Simulation summary

LiCaLuAu [F-43m] by DFT (r2SCAN) => density 7.64 g/cm³, energy above competing phases 112 meV/atom, cohesive energy 3.25 eV/atom, states at Fermi level 0.76 per eV per atom
Y2Mn4O7 (yttrium manganese oxide) [C2/m], double counting: following, kelvin: 600 by PBEsol+DMFT at 600 K, paramagnetic => gap of the paramagnet by DMFT 3.6 eV, paramagnet's largest lasting local moment along one axis by DMFT 4.8 μB, largest instantaneous local moment along one axis by DMFT 4.86 μB
ScCo3B2 [P6/mmm], no spin by DFT (r2SCAN) => volume 10.0 Å³ per atom [experiment: ScCo3B2 (P6/mmm): volume = 10.27 Å³/atom (diffraction)]
Li4AgBiS4 (lithium silver bismuth sulfide) [R-3m] by r2SCAN+rVV10 => volume 18.5 Å³ per atom
CsSbP2O8 [P-3] by r2SCAN+rVV10 => net magnetic moment 0.00 μB per atom
Tl2HgO2 (thallium mercury oxide) [P2_1/c] by rev-vdW-DF2 => formation energy -0.54 eV per atom
Heusler MnRh2Ge by DFT (r2SCAN) => largest atomic moment 3.87 μB, magnetisation 1.06 T, size of the spin polarisation at Fermi level 83 %, lead of parallel spins over the best other order 48.2 meV per magnetic atom [experiment: saturation moment per atom = 1.07 μB (L21, spontaneous magnetisation at 4.2 or 5 K)]
VF4 (vanadium tetrafluoride) [P2_1/c] by r2SCAN+U => density 3.30 g/cm³, energy above competing phases -30 meV/atom [experiment: density = 3.15 g/cm³ (293 K, pyknometry)]
zinc-blende AlAs [F-43m] by hybrid DFT (HSE06) => calculated band gap 2.09 eV [experiment: band gap = 2.1 eV (zinc blende, photoresponse of surface barrier contact)]
ZrFe4P2 [P42/mnm] by DFT-PBEsol => density 7.68 g/cm³, states at Fermi level 0.99 per eV per atom
Mn2RbP2H [I4mm] by DFT (r2SCAN) => formation energy -0.58 eV per atom
L12 Mn3Ir [Pm-3m] by DFT (r2SCAN) => net magnetic moment 0.93 μB per atom
MnVO3 (manganese vanadium oxide) [R-3] by DFT (r2SCAN) => density 4.92 g/cm³, energy above competing phases 0 meV/atom
LuRhGe2 (lutetium rhodium germanide) [Pnma] by DFT (r2SCAN) => calculated band gap 0.00 eV
VMoO5 [P4/nmm] by DFT-PBE => density 3.54 g/cm³, energy above competing phases 3 meV/atom, cohesive energy 6.06 eV/atom
RbMnCrSe2 [Cccm] by DFT (r2SCAN) => volume 25.0 Å³ per atom